| formula | space group | system | method | remark | result | measured |
|---|---|---|---|---|---|---|
| ZrTiN2 | P4/mmm | +3% uniaxial strain along [001] | PBE | - | electronic DOS in a window of about ±0.2 eV centered on the Fermi energy 0.450 states/eV per atom; ⟨vF⟩ 6.851 10⁵ m/s; strain energy Es 13.20 meV atom⁻¹; uniaxial normal stress (compression negative) 12.50 GPa | - |
| WMo | I41/amd | - | PBEsol | - | V/N 16 Å3/atom | - |
| C15 YAl2 | - | - | PBEsol | without LO-TO splitting | ω_max(Γ) 394 cm-1 | - |
| Li2TaNbO6 | P4/m | - | PBE | - | calculated smallest direct gap 2.388 eV | - |
| SrCa | P4/mmm | - | PBEsol+SOC | - | electronic DOS in a window of about ±0.2 eV centered on the Fermi energy 1.242 states/eV per atom; ⟨vF⟩ 2.815 10⁵ m/s | - |
| MoN | P63mc | - | SevenNet-l3i5 (machine-learned potential) | - | Voigt–Reuss–Hill shear modulus 46.19 GPa; polycrystalline Young's modulus (Hill) 130.6 GPa; elastic stiffness coefficient c11 294.9 GPa; elastic stiffness coefficient c12 167.2 GPa; elastic stiffness coefficient c13 252.5 GPa; elastic stiffness coefficient c33 534.3 GPa | - |
| antiperovskite Mn3PdN | - | spins ferromagnetic | r2SCAN | doubtful: it includes the strain energy of another functional's geometry | enthalpy of formation -0.5 eV atom⁻¹ | - |
| cubic BaTiO3 | - | -0.5% uniaxial strain along [110] | PBEsol | doubtful | hole effective mass (harmonic mean over directions) 1.127 mₑ | - |
| Mo4S5Se3 | Cm | - | PBE | doubtful: it includes the strain energy of another functional's geometry | enthalpy of formation -0.9 eV atom⁻¹ | - |
| TiSi5C6 | P3m1 | - | PBE | - | K0 201 GPa | - |
| Mg2AgCd | Fm-3m | - | PET-MAD-S 1.6 (machine-learned potential) | without LO-TO splitting | ω_max(Γ) 225 cm-1 | - |
| Al4PAs2Sb | Amm2 | - | PET-OMat-S (machine-learned potential) | - | lowest q = 0 optical phonon frequency ν_opt (minus sign if imaginary) 48.56 cm-1 | - |
| TaTe4 | P4/mcc | -3.6% biaxial strain in the (001) plane | PBE | - | V/N 29 Å3/atom | unstrained TaTe4 (P4cc): volume = 28.89 Å³/atom (diffraction) |
| Ba2TiSnO6 | P4/mmm | - | AM05 | - | calculated smallest direct gap 2.092 eV | - |
| SiGe | P63/mmc | +2.4% uniaxial strain along [11-20] | LDA | - | lowest q = 0 optical phonon frequency ν_opt (minus sign if imaginary) 58.43 cm-1 | - |
| InS | P63/mmc | started as wurtzite | optB86b-vdW | - | V/N 27 Å3/atom | InS (Pnnm): volume = 23.29 Å³/atom (diffraction) |